Simulation summary

## Cu8 O1 Se3 (F$\bar{4}$3m, no. 216)
r²SCAN+D4 results
volume: 20.2 Å^3/atom

## intermetallic Al$_{6}$MoWCo$_{4}$ (I4/mmm, no. 139)
DFT (r2SCAN) results
volume: 12.6 Å^3/atom

## beta-As2Te3 (R-3m), -4.5% uniaxial strain along [0001]
r²SCAN+D3(BJ) results
volume: 27.3 Å^3/atom
measured: unstrained As2Te3 (C2/m): volume = 28.45 Å³/atom (diffraction)

## intermetallic BaHfIrAl (F$\bar{4}$3m, no. 216)
PET-OMat-S (machine-learned potential) results
volume: 21.0 Å^3/atom

## Sc3PdGa3Ge2 (P-62m)
hybrid DFT (HSE06) results
volume: 17.4 Å^3/atom

## intermetallic AuCu$_{2}$ (Immm, no. 71)
DFT (LDA) results
volume: 13.0 Å^3/atom

## Cd3 Pb2 Si2 Sr2 Zn1 (C2, no. 5)
hybrid DFT (HSE06) results
volume: 25.7 Å^3/atom

## tantalum phosphide (TaP$_{2}$) (Immm, no. 71)
MS0 results
volume: 16.0 Å^3/atom

## C1 N1 Nb2 Ta2 (P3m1, no. 156), ε$_{biax}$ = +1% in the (11$\bar{2}$0) plane
HSE12s+SOC results
volume: 13.7 Å^3/atom

## K2Li2SnSe4 (C2/m)
PET-OMat-S (machine-learned potential) results
volume: 25.7 Å^3/atom

## mercury lead sulfide (HgPbS$_{2}$) (P$\bar{4}$m2, no. 115), at 2 GPa
DFT (PBEsol) results
volume: 28.6 Å^3/atom

## L21 MnPd$_{2}$In, at 2.5 GPa
hybrid DFT (HSE06) results
volume: 16.2 Å^3/atom